Simulation summary

We ran GGA-PBEsol on hcp Gd and found that its polycrystalline shear modulus G is 24.0 GPa, its polycrystalline elastic modulus E is 59.5 GPa, its effective isotropic Poisson ratio is 0.237, its C<sub>11</sub> is 74.3 GPa, its C<sub>12</sub> is 25.2 GPa and its C<sub>13</sub> is 16.3 GPa. In the lab, Gd (P63/mmc) shows a shear modulus of 23 GPa (298 K), a Young's modulus of 56.2 GPa, a Poisson's ratio of 0.259 (hcp, 300 K), a C11 of 67.8 GPa (hexagonal, single crystal, 298 K), a C12 of 25.6 GPa (hexagonal, single crystal, 298 K) and a C13 of 20.73 GPa (single crystal, 300 K).
We ran GGA-PBEsol on corundum-type V<sub>2</sub>O<sub>3</sub> [R-3c, rhombohedral] and found that its polycrystalline shear modulus G is 121 GPa, its polycrystalline elastic modulus E is 314 GPa, its effective isotropic Poisson ratio is 0.294, its C<sub>11</sub> is 367 GPa, its C<sub>12</sub> is 163 GPa and its C<sub>13</sub> is 205 GPa. Experiment gives it a shear modulus of 81.2 GPa (α-Al2O3 type (trigonal), single crystal, 298 K, Hill average, ultrasonic pulse), a Poisson's ratio of 0.294 (α-Al2O3 type (trigonal), single crystal, 298 K, Hill average, ultrasonic pulse), a C11 of 256 GPa (high-temperature metallic phase, 273 K), a C12 of 71 GPa (trigonal, single crystal, 293 K, ultrasonic) and a C13 of 150 GPa (high-temperature metallic phase, 273 K).
When B4 W1 [P6<sub>3</sub>/mmc, hexagonal] is calculated with PBE0, the polycrystalline shear modulus G is 230 GPa, the polycrystalline elastic modulus E is 556 GPa, the effective isotropic Poisson ratio is 0.207, the C<sub>11</sub> is 591 GPa, the C<sub>12</sub> is 139 GPa and the C<sub>13</sub> is 101 GPa.
We ran optB86b-vdW on NbFeSb [F-43m] and found that its polycrystalline shear modulus G is 82.8 GPa, its polycrystalline elastic modulus E is 214 GPa, its effective isotropic Poisson ratio is 0.295, its C<sub>11</sub> is 325 GPa, its C<sub>12</sub> is 99.3 GPa and its C<sub>13</sub> is 99.3 GPa.
When orthorhombic CsPbBr3 [Pnma] is calculated with revPBE, the polycrystalline shear modulus G is 6.41 GPa, the polycrystalline elastic modulus E is 16.8 GPa, the effective isotropic Poisson ratio is 0.308, the C<sub>11</sub> is 22.8 GPa, the C<sub>12</sub> is 8.2 GPa and the C<sub>13</sub> is 13.1 GPa. Measurements on it find a Young's modulus of 15.8 GPa.
When cubic SiB<sub>6</sub> is calculated with vdW-DF2, the polycrystalline shear modulus G is 38.1 GPa, the polycrystalline elastic modulus E is 105 GPa, the effective isotropic Poisson ratio is 0.375, the C<sub>11</sub> is 378 GPa, the C<sub>12</sub> is 20.2 GPa and the C<sub>13</sub> is 20.2 GPa. In experiments on SiB6 (orthorhombic, Pnnm), the Young's modulus is 330 GPa.
We ran vdW-DF3-opt2 on rutile (TiO<sub>2</sub>) and found that its polycrystalline shear modulus G is 109 GPa, its polycrystalline elastic modulus E is 282 GPa, its effective isotropic Poisson ratio is 0.288, its C<sub>11</sub> is 270 GPa, its C<sub>12</sub> is 194 GPa and its C<sub>13</sub> is 156 GPa. When TiO2 (P42/mnm) is measured, the shear modulus is 108.1 GPa (rutile), the Young's modulus is 290 GPa (rutile), the Poisson's ratio is 0.27 (rutile, ceramic, fully dense), the C11 is 267.4 GPa (rutile, single crystal), the C12 is 177.96 GPa (rutile, single crystal, 298 K) and the C13 is 146 GPa (rutile, 298 K).
When B1 ZrC is calculated with r2SCAN0, the polycrystalline shear modulus G is 189 GPa, the polycrystalline elastic modulus E is 449 GPa, the effective isotropic Poisson ratio is 0.190, the C<sub>11</sub> is 501 GPa, the C<sub>12</sub> is 112 GPa and the C<sub>13</sub> is 112 GPa. As measured, ZrC (Fm-3m) has a shear modulus of 172 GPa (single crystal, 298 K, carbon-deficient, C/Zr 0.94-0.89), a Young's modulus of 382 GPa (cubic, 293 K), a Poisson's ratio of 0.2 (single crystal, 298 K), a C11 of 470 GPa (roughly, at room temperature, from phonon dispersion curves) and a C12 of 98.7 GPa (cubic, single crystal, 298 K).
We ran r2SCANh on Nb4AlC3 [P63/mmc] and found that its polycrystalline shear modulus G is 159 GPa, its polycrystalline elastic modulus E is 388 GPa, its effective isotropic Poisson ratio is 0.223, its C<sub>11</sub> is 456 GPa, its C<sub>12</sub> is 132 GPa and its C<sub>13</sub> is 141 GPa. In the lab, it shows a shear modulus of 127 GPa, a Young's modulus of 306 GPa (413 MAX phase) and a Poisson's ratio of 0.2 (413 MAX phase).
When D88 Ti<sub>5</sub>Si<sub>3</sub> is calculated with r2SCANh, the polycrystalline shear modulus G is 109 GPa, the polycrystalline elastic modulus E is 266 GPa, the effective isotropic Poisson ratio is 0.214, the C<sub>11</sub> is 316 GPa, the C<sub>12</sub> is 122 GPa and the C<sub>13</sub> is 54.8 GPa. In experiments on it, the shear modulus is 96 GPa (single crystal, Hill average of elastic constants measured by resonance), the Young's modulus is 225 GPa (Mn5Si3 type), the Poisson's ratio is 0.22 (hexagonal D88 (Mn5Si3 type), single crystal, derived from measured single-crystal elastic constants), the C11 is 285 GPa (hexagonal Ti5Si3, 298 K), the C12 is 106 GPa (single crystal, rectangular parallelepiped resonance) and the C13 is 53 GPa.
We ran DFT-LDA on beta-Ga2O3 [C2/m] and found that its polycrystalline shear modulus G is 77.6 GPa, its polycrystalline elastic modulus E is 204 GPa, its effective isotropic Poisson ratio is 0.315, its C<sub>11</sub> is 240 GPa, its C<sub>12</sub> is 125 GPa and its C<sub>13</sub> is 143 GPa. Measurements on it find a shear modulus of 88 GPa (β, single crystal), a Young's modulus of 228 GPa (β, 298 K, Voigt average of measured single-crystal stiffnesses) and a Poisson's ratio of 0.295 (β, single crystal).
We ran r²SCAN on AlB2-type HfB<sub>2</sub> and found that its polycrystalline shear modulus G is 252 GPa, its polycrystalline elastic modulus E is 570 GPa, its effective isotropic Poisson ratio is 0.131, its C<sub>11</sub> is 620 GPa, its C<sub>12</sub> is 64.7 GPa and its C<sub>13</sub> is 124 GPa. In the lab, it shows a shear modulus of 223 GPa (ceramic), a Young's modulus of 500 GPa (polycrystal) and a Poisson's ratio of 0.12 (polycrystal).
We ran rVV10 on RhSb3 [Im-3] and found that its polycrystalline shear modulus G is 48.1 GPa, its polycrystalline elastic modulus E is 121 GPa, its effective isotropic Poisson ratio is 0.254, its C<sub>11</sub> is 160 GPa, its C<sub>12</sub> is 43.1 GPa and its C<sub>13</sub> is 43.1 GPa.
When matlockite-type SrClF is calculated with optB86b-vdW, the polycrystalline shear modulus G is 27.5 GPa, the polycrystalline elastic modulus E is 70.7 GPa, the effective isotropic Poisson ratio is 0.284, the C<sub>11</sub> is 93.1 GPa, the C<sub>12</sub> is 29.9 GPa and the C<sub>13</sub> is 41.9 GPa. In experiments on SrClF (P4/nmm), the C11 is 93.8 GPa (ultrasonic and Brillouin scattering) and the C12 is 29.6 GPa (ultrasonic and Brillouin scattering).
We ran revPBE on alpha-Sn and found that its polycrystalline shear modulus G is 20.3 GPa, its polycrystalline elastic modulus E is 50.4 GPa, its effective isotropic Poisson ratio is 0.246, its C<sub>11</sub> is 52.2 GPa, its C<sub>12</sub> is 23.5 GPa and its C<sub>13</sub> is 23.5 GPa. In the lab, it shows a C11 of 69 GPa (inelastic neutron scattering) and a C12 of 29 GPa (diamond). In the lab, Sn (I41/amd) shows a shear modulus of 17.2 GPa and a Poisson's ratio of 0.34 (polycrystal, rolled). In the lab, Sn (β, I41/amd) shows a Young's modulus of 54 GPa.